Simulation summary

formula, space group, case, functional, remark, result, expt.
trigonal Au2FrKTe2, "P-3m1, #164", -, DFT-PBEsol, -, shear modulus (Hill average) 14.22 GPa; Young's modulus (Hill average) 37.13 GPa; elastic constant C11 79.30 GPa; elastic constant C12 50.27 GPa; elastic constant C13 11.63 GPa; elastic constant C33 31.40 GPa, -
tetragonal Al2NbTi, "P4/mmm, #123", 2/2 superlattice, PET-OMat-S (machine-learned potential), -, shear modulus (Hill average) 52.06 GPa; Young's modulus (Hill average) 137.3 GPa; elastic constant C11 242.8 GPa; elastic constant C12 47.82 GPa; elastic constant C13 99.69 GPa; elastic constant C33 158.0 GPa, -
Ir3PtCoNi, Pm, 1 + 1 superlattice, PET-OMat-S (machine-learned potential), -, shear modulus (Hill average) 100.8 GPa; Young's modulus (Hill average) 268.1 GPa; Poisson's ratio (Hill average) 0.330; longitudinal speed of sound in a polycrystal 4.713 km/s; transverse speed of sound in a polycrystal 2.373 km/s; elastic Debye temperature 330.7 K, -
orthorhombic GeRu2, "Pnma, #62", -, MACE-MPA-0 (machine-learned potential), -, shear modulus (Hill average) 92.95 GPa; Young's modulus (Hill average) 250.9 GPa; highest zone-centre vibration of the computed cell 253.6 cm⁻¹; Poisson's ratio (Hill average) 0.350; longitudinal speed of sound in a polycrystal 6.097 km/s; transverse speed of sound in a polycrystal 2.931 km/s, -
tetragonal CoGaMoRh, "P4/nmm, #129", 1/1 superlattice, PET-OMat-S (machine-learned potential), -, shear modulus (Hill average) 51.73 GPa; Young's modulus (Hill average) 143.1 GPa; Poisson's ratio (Hill average) 0.383; longitudinal speed of sound in a polycrystal 5.212 km/s; transverse speed of sound in a polycrystal 2.272 km/s; elastic Debye temperature 320.3 K, -
AlGaN2, P3m1, 2 + 2 superlattice, hybrid DFT (HSE06), -, shear modulus (Hill average) 123.7 GPa; Young's modulus (Hill average) 309.1 GPa; Poisson's ratio (Hill average) 0.249; Vickers hardness (empirical estimate) 18.68 GPa; longitudinal speed of sound in a polycrystal 8.819 km/s; transverse speed of sound in a polycrystal 5.097 km/s, -
monoclinic Co2ScTi4Y, "Pm, #6", 1/1 superlattice, MACE-MPA-0 (machine-learned potential), -, shear modulus (Hill average) 29.49 GPa; Young's modulus (Hill average) 79.04 GPa; highest zone-centre vibration of the computed cell 248.7 cm⁻¹; Poisson's ratio (Hill average) 0.340; longitudinal speed of sound in a polycrystal 4.827 km/s; transverse speed of sound in a polycrystal 2.376 km/s, -
Rb2HfF4Br2, C2/m, -, PET-MAD-S 1.6+D3(BJ) (machine-learned potential), -, shear modulus (Hill average) 8.31 GPa; Young's modulus (Hill average) 21.62 GPa; highest zone-centre vibration of the computed cell 559.6 cm⁻¹; Poisson's ratio (Hill average) 0.301; longitudinal speed of sound in a polycrystal 2.520 km/s; transverse speed of sound in a polycrystal 1.345 km/s, -
Mn4BC, Pbcm, 2 + 2 superlattice, PET-OMat-S (machine-learned potential), -, shear modulus (Hill average) 105.1 GPa; Young's modulus (Hill average) 276.3 GPa; Poisson's ratio (Hill average) 0.315; longitudinal speed of sound in a polycrystal 7.099 km/s; transverse speed of sound in a polycrystal 3.689 km/s; elastic Debye temperature 597.7 K, -
NiAs-type BaO, -, -, hybrid DFT (HSE06), -, shear modulus (Hill average) 29.49 GPa; Young's modulus (Hill average) 78.08 GPa; elastic constant C11 115.5 GPa; elastic constant C12 65.27 GPa; elastic constant C13 32.65 GPa; elastic constant C33 174.4 GPa, BaO (Fm-3m): shear modulus 35.4 GPa
monoclinic MgMnO8W2, "P2, #3", 1/1 superlattice, PET-OMat-S (machine-learned potential), not the ground state, shear modulus (Hill average) 62.79 GPa; Young's modulus (Hill average) 162.0 GPa; highest zone-centre vibration of the computed cell 843.4 cm⁻¹; Poisson's ratio (Hill average) 0.290; longitudinal speed of sound in a polycrystal 5.618 km/s; transverse speed of sound in a polycrystal 3.054 km/s, -
tetragonal InMgPt2, "P4/mmm, #123", -, MACE-MPA-0 (machine-learned potential), -, shear modulus (Hill average) 47.72 GPa; Young's modulus (Hill average) 127.8 GPa; elastic constant C11 193.5 GPa; elastic constant C12 79.05 GPa; elastic constant C13 118.8 GPa; elastic constant C33 179.4 GPa, -